AlB2-type YSi2: calculated and measured properties

Lattice constant c: calculated: r²SCAN+rVV10 3.984 Å; HSEsol 3.962 Å; DFT (LDA) 3.861 Å; r²SCANh 4.014 Å; PBE0 3.994 Å; DFT-PBE 3.955 Å; DFT-HSE06 4.002 Å; DFT-PBEsol 3.887 Å; revPBE+D3 3.849 Å; vdW-DF2 4.061 Å; BEEF-vdW 3.951 Å; BLYP 4.055 Å; DFT-r2SCAN 3.984 Å; optB86b-vdW 3.929 Å | measured: 4.14 Å (diffraction)